Simulation summary

Compound & Space group & Case & Method & Remark & V/N [Å^3/atom] & measured \\
\hline
Au$_2$GaTi & Fm$\bar{3}$m, cubic & - & r2SCAN meta-GGA & - & 16.6 & - \\
C$_3$HfSi$_2$ & Pmm2, orthorhombic & - & GGA-PBEsol & - & 12.0 & - \\
Ru$_2$Y$_3$Zn & P4/mmm, tetragonal & - & PET-OMat-S (machine-learned potential) & - & 20.9 & - \\
RhRuVZn & F$\bar{4}$3m, cubic & - & GGA-PBEsol & - & 13.1 & - \\
GaLaMg$_2$Pt & I4mm, tetragonal & - & r2SCAN meta-GGA & - & 22.1 & - \\
silicon dioxide & Ibam, orthorhombic & under 6 GPa & rVV10 & doubtful: it relaxed to a cell whose proportions differ from the given one's by over 8% & 11.0 & SiO2 (P3221) at ambient pressure: volume 12.54 Å³/atom (diffraction) \\
AgAsIn$_2$S$_2$ & I$\bar{4}$m2, tetragonal & - & GGA-PBEsol & - & 25.3 & - \\
zircon-type lutetium orthophosphate & I4$_1$/amd, tetragonal & +1.5% strain applied along the [001] axis & GGA-PBEsol & - & 11.5 & unstrained LuPO4 (I41/amd): volume 11.40 Å³/atom (diffraction) \\
AgS$_2$Sc & P3m1, trigonal & - & TPSS & - & 21.0 & - \\
ScTi & P$\bar{3}$m1, trigonal & periodic 4/4 multilayer & GGA-PBEsol & - & 19.9 & - \\
ordered In$_{0.8}$Al$_{0.2}$P & I$\bar{4}$m2, tetragonal & - & GFN1-xTB (tight binding) & - & 25.4 & - \\
Cu$_3$GeLa$_4$ & Pmm2, orthorhombic & - & GGA-PBEsol & - & 24.1 & - \\
Be$_2$Mg$_2$Se$_3$Te & R3m, rhombohedral & -1% strain applied along the [1$\bar{1}$00] axis & MACE-MPA-0 (machine-learned potential) & - & 23.4 & - \\
Pd4AuIn & C2/m & at 6 GPa & GGA-PBEsol & - & 15.2 & - \\
Cd$_5$Pt & Cmmm, orthorhombic & - & GGA-PBEsol & - & 18.8 & - \\
cubic magnesium dioxide & - & (001) biaxial strain, ε = -1% & r2SCAN meta-GGA & - & 9.2 & - \\